DFT results

r²SCAN+rVV10 predicts that F3NbO (Cmcm, No. 63) (remark: without LO-TO splitting) has an ω_max(Γ) of 951 cm^-1.
DFT-r2SCAN gives AgFSrTe (P4/nmm, No. 129) a wavenumber of the highest-lying longitudinal polar phonon of 340 cm^-1.
DFT-r2SCAN gives Ag2F5 (P-1, No. 2) a phonon free energy F_ph(50 K) of 45 meV per atom, a phonon free energy F_ph(100 K) of 41 meV per atom, a phonon free energy F_ph(200 K) of 25 meV per atom, a phonon free energy F_ph(298 K) of -1 meV per atom, a phonon free energy F_ph(600 K) of -120 meV per atom and a phonon free energy F_ph(1000 K) of -335 meV per atom.
r²SCAN + SOC gives free holes in beta′-As2Te3 (P2_1/m, No. 11) (remark: The undoped crystal's own electrons and holes change the coefficient by 10 μV/K or more up to 10¹⁹ per cm³ at 600 K and up to 10²⁰ at 900 K, and the second set's often at heavier doping and lower temperature too. Those values, of which some even have their sign reversed, hang on the gap, and on giving electrons and holes the same relaxation time. r2SCAN usually makes a gap too narrow. In the DFT code and without spin-orbit coupling, HSE06 gives these bands a gap of 0.62 eV) a max. power factor/τ (T = 300 K) of 12 ×10¹⁰ W/(m K² s), a max. power factor/τ (T = 600 K) of 35 ×10¹⁰ W/(m K² s) and a max. power factor/τ (T = 900 K) of 56 ×10¹⁰ W/(m K² s).
DFT-r2SCAN gives Zn2GeSiN4 (P21) an average volume per atom of 10.8 Å3/atom.
PBEsol + SOC gives MgPPt5 (P4/mmm, No. 123) an a-axis resistivity at room temperature of 19 uOhm cm and a resistivity ρ_c at room temperature of 22 uOhm cm.
DFT-r2SCAN gives tetragonal YC2 (I4/mmm) a ΔH_f of -0.36 eV atom⁻¹. In the lab, it shows a formation enthalpy of -98.01 kJ/mol (High-temperature mass spectrometry of De Maria et al.).
DFT-r2SCAN predicts that MgSSeZn (P3m1, No. 156) has a frequency ω of the strongest infrared-active mode of 226 cm^-1, an integrated intensity of the strongest infrared absorption band of 396 km/mol, an IR intensity summed over all modes of 1163 km/mol and a wavenumber of the highest-lying longitudinal polar phonon of 396 cm^-1.
r²SCAN + SOC predicts that Cu4Te4Ti (I-42m, No. 121) (remark: The undoped crystal's own electrons and holes change the coefficient by 10 μV/K or more up to 10¹⁹ per cm³ at 900 K, and the second set's often at heavier doping and lower temperature too. Those values hang on the gap, and on giving electrons and holes the same relaxation time. r2SCAN usually makes a gap too narrow. HSE06 gives these bands a gap of 1.47 eV) has an undoped Seebeck coefficient at 600 K of 43 uV/K and an undoped Seebeck coefficient at 900 K of 97 uV/K.
r²SCAN+rVV10 predicts that Br5CsHg2 (P2_1/m, No. 11) has a mean phonon frequency ⟨ω⟩ for Cs atoms of 47 cm^-1, a mean phonon frequency ⟨ω⟩ for Hg atoms of 63 cm^-1 and a mean phonon frequency ⟨ω⟩ for Br atoms of 95 cm^-1.
DFT-r2SCAN gives InN4TaZn2 (Pmn2_1, No. 31) an index of refraction for a-polarized light of 2.483, a refractive index for light polarized along the b axis of 2.429 and an index of refraction for c-polarized light of 2.527.
r²SCAN + SOC predicts that holes in Ba(AsF6)2 (P1) (remark: The holes are so heavy that they may hop rather than move in bands, which the calculation assumes) has a thermoelectric power (TEP) at 600 K with doping of 1e+18 per cubic centimetre of 868 uV/K, a thermoelectric power (TEP) at 600 K with doping of 1e+19 per cubic centimetre of 670 uV/K, a thermoelectric power (TEP) at 600 K with doping of 1e+20 per cubic centimetre of 471 uV/K and a thermoelectric power (TEP) at 600 K with doping of 1e+21 per cubic centimetre of 272 uV/K.
DFT-r2SCAN predicts that InSe3 (P1, No. 1) has a hole Fröhlich mass of 1.4 mₑ and a Frohlich mass (electron) of 0.32 mₑ.
DFT-HSE06 gives Ba4IrO8Ti (Cmmm, No. 65) a high-frequency dielectric constant ε_∞ of 4.80, a real part of the refractive index of 2.19, a birefringence Δn of 0.057, a below-bandgap Fresnel reflectance of 0.139 and a clamped-ion polarisability of 28.7 Å³ per formula unit.
DFT-r2SCAN gives Ba3O14P2TeZn3 (P321, No. 150) (calculated at 300 K) a grain-interior phonon thermal conductivity parallel to a at 100 nm grain size of 0.97 W m⁻¹ K⁻¹, a lattice contribution to the thermal conductivity along b within one grain of size 100 nm of 0.97 W m⁻¹ K⁻¹ and a κ_L along c in a single 100 nm grain of 1.8 W m⁻¹ K⁻¹.
r²SCAN+U gives Ba3NiO9Ta2 (P-3m1, No. 164) an absolute local spin moment on Ni including SOC of 1.74 Bohr magnetons.
DFT-r2SCAN gives tetragonal MoO6Sr2Zn a wavenumber of the highest-lying longitudinal polar phonon of 751 cm^-1.
PBEsol on HSE06 bands gives free holes in 2H-MoSe2 (P6_3/mmc, No. 194) a drift mobility μ_a along a at room temperature of 260 cm² V⁻¹ s⁻¹ and a drift mobility μ_c along c at room temperature of 130 cm² V⁻¹ s⁻¹.
r²SCAN+rVV10 gives N2Nd4Te3 (Pnma, No. 62) a mean force-constant self-term for Nd of 156 N/m, a mean force-constant self-term for N of 179 N/m and a mean force-constant self-term for Te of 76 N/m.
r²SCAN and r²SCAN+rVV10 gives AgGaSe4Sn (I-4, No. 82) (remark: signs depend on the cell's orientation) an ionic contribution to the clamped EO tensor element r41 of -2.28 pm/V, an ionic contribution to the clamped EO tensor element r63 of -0.82 pm/V, an ionic contribution to the clamped EO tensor element r51 of 0.56 pm/V and an ionic contribution to the clamped EO tensor element r13 of 0.28 pm/V.
r²SCAN+U gives BaNiAtO6 (C2) (at 300 K) a grain-interior phonon thermal conductivity parallel to a at 100 nm grain size of 3.8 W m⁻¹ K⁻¹, a lattice contribution to the thermal conductivity along b within one grain of size 100 nm of 3.3 W m⁻¹ K⁻¹ and a κ_L along c in a single 100 nm grain of 2.2 W m⁻¹ K⁻¹.
r²SCAN + SOC predicts that holes in SbAsTeSe2 (R3m) (remark: The undoped crystal's own electrons and holes change the coefficient by 10 μV/K or more up to 10¹⁹ per cm³ at 600 K and up to 10²⁰ at 900 K, and the second set's often at heavier doping and lower temperature too. Those values hang on the gap, and on giving electrons and holes the same relaxation time. r2SCAN usually makes a gap too narrow. HSE06 gives these bands a gap of 0.32 eV) has a thermoelectric power (TEP) at room temperature with doping of 1e+18 per cubic centimetre of 322 uV/K, a thermoelectric power (TEP) at room temperature with doping of 1e+19 per cubic centimetre of 214 uV/K, a thermoelectric power (TEP) at room temperature with doping of 1e+20 per cubic centimetre of 151 uV/K and a thermoelectric power (TEP) at room temperature with doping of 1e+21 per cubic centimetre of 41 uV/K.
DFT-r2SCAN gives O10Sc2Se2Te (P2_1/c, No. 14) a mean phonon frequency ⟨ω⟩ for Sc atoms of 271 cm^-1, a mean phonon frequency ⟨ω⟩ for Te atoms of 191 cm^-1, a mean phonon frequency ⟨ω⟩ for Se atoms of 299 cm^-1 and a mean phonon frequency ⟨ω⟩ for O atoms of 436 cm^-1.
r²SCAN+rVV10 gives Ba2GeS2Te2 (P2_1/m, No. 11) (calculated at 300 K) a cubic anharmonic force as a percentage of the harmonic force at classical thermal displacements of 20, a four-phonon scattering as a percentage of all scattering of heat-carrying phonons of 10 and a tunnelling contribution as a percentage of thermal conductivity of 7.